Simulation summary

Vashishta (force field) gives alpha-quartz silicon(IV) oxide (at 16 GPa) a volume of 9.5 Å³/atom. Experiment gives SiO2 (P3221) at ambient pressure a volume of 12.58 Å³/atom (298 K, diffraction). PBEsol gives barium metastannate (Imma) (-0.8% uniaxial strain along [001]) a volume of 14.0 Å³/atom. In experiments on unstrained BaSnO3 (Pm-3m), the volume is 13.87 Å³/atom (diffraction). PBEsol predicts that TaSbO$_5$ (Pmmm) has a volume of 13.8 Å³/atom. LDA predicts that titanium(III) nitride has a volume of 9.1 Å³/atom. Experimentally, it has a volume of 9.51 Å³/atom (diffraction). PBEsol predicts that PtAl4 (Ccce) has a volume of 17.4 Å³/atom. PBEsol predicts that LiCaP (P-62m) (+1% biaxial strain in the (0001) plane) has a volume of 19.2 Å³/atom. rigid-ion Morse (force field) gives zinc tin trioxide (C2/m) (at 6 GPa) a volume of 11.7 Å³/atom. PBE predicts that NaNbS$_2$ (P6$_3$/mmc) has a volume of 18.0 Å³/atom. In experiments on it, the volume is 17.81 Å³/atom (diffraction). PET-OMat-S (machine-learned potential) gives CsAg$_3$S$_2$ (C2/m) a volume of 25.1 Å³/atom. Experiment gives it a volume of 24.09 Å³/atom (diffraction). PBE predicts that rocksalt hafnium(III) nitride (Fm$\bar{3}$m) has a volume of 11.7 Å³/atom. Experimentally, it has a volume of 11.53 Å³/atom (diffraction). r2SCAN predicts that InGa$_2$SbBi$_2$ (P3m1) has a volume of 33.1 Å³/atom. PBEsol gives IrCu (C2/m) a volume of 13.5 Å³/atom. r2SCAN predicts that TlInSSe (R3m) has a volume of 25.6 Å³/atom. SevenNet-l3i5+D3(BJ) (machine-learned potential) gives wurtzite CuCl (P63mc) (-1% uniaxial strain along [11-20]) a volume of 18.8 Å³/atom. Experiment gives unstrained CuCl (P63mc) a volume of 21.25 Å³/atom (diffraction). PBE gives ScGa3O6 (R3) a volume of 10.5 Å³/atom. AM05 gives HfZrTi$_2$O$_8$ (P$\bar{4}$m2) (-1.6% biaxial strain in the (110) plane) a volume of 12.6 Å³/atom. SevenNet-l3i5 (machine-learned potential) predicts that cubic perovskite SrNbO$_3$ has a volume of 13.7 Å³/atom. Experimentally, SrNbO3 (Pnma) has a volume of 13.07 Å³/atom (diffraction). PBE+D3(BJ) predicts that 2H-WSSe (P63mc) (+2% biaxial strain in the (0001) plane) has a volume of 19.2 Å³/atom. MACE-MPA-0 (machine-learned potential) gives TiZrSi$_2$O$_8$ (I$\bar{4}$) a volume of 9.7 Å³/atom. PBE predicts that trigonal tellurium (+1.2% uniaxial strain along [1-100]) has a volume of 35.2 Å³/atom. Measurements on unstrained Te (P3121) find a volume of 33.94 Å³/atom (diffraction). PBEsol predicts that sodium metagermanate (Cmc2$_1$) has a volume of 13.9 Å³/atom. In experiments on Na2GeO3 (Cmc21), the volume is 13.78 Å³/atom (diffraction). PBE gives CaAl$_2$HfO$_6$ (P4/mmm) a volume of 10.0 Å³/atom. PBE gives tungsten monophosphide (P$\bar{6}$m2) (+2% uniaxial strain along [11-20]) a volume of 14.8 Å³/atom. Measurements on unstrained WP (Pnma) find a volume of 14.39 Å³/atom (diffraction). r2SCAN gives ZrTi$_9$Ge$_6$ (Amm2) (at 9 GPa) a volume of 15.5 Å³/atom.